First-principles data

At the TM level, GaAlNP (space group Cc) shows a theoretical Eg (direct) of 1.695 eV.
At the vdW-DF-cx level, ordered In₀.₅Al₀.₅Cl₃ (space group #5) (+0.5% biaxial strain in the (001) plane) shows a theoretical Eg (direct) of 3.555 eV.
At the HSE06 hybrid DFT level, indium phosphide shows a theoretical Eg (direct) of 1.394 eV. In the lab, InP (F-43m) shows a band gap of 1.35 eV (cubic (-43m)).
At the GLLB-SC level, MgGa₂PbN₄ (space group #121) shows a theoretical Eg (direct) of 1.467 eV.
At the r2SCAN meta-GGA level, Lu2CN2O2 (space group P63/mmc) shows a theoretical Eg (direct) of 4.270 eV.
According to HSE12s, Pb₂CdS₂Se (space group #164) (at 3 GPa) has a theoretical Eg (direct) of 1.192 eV.
According to HSE06 hybrid DFT, KMg4Bi3 (space group R-3m) has a theoretical Eg (direct) of 0.460 eV.
According to SCAN+rVV10, zircon-type scandium vanadate (space group #141) has a theoretical Eg (direct) of 2.990 eV. Experiment gives it an optical gap of 3.49 eV (77 K, lowest band of the luminescence excitation spectrum).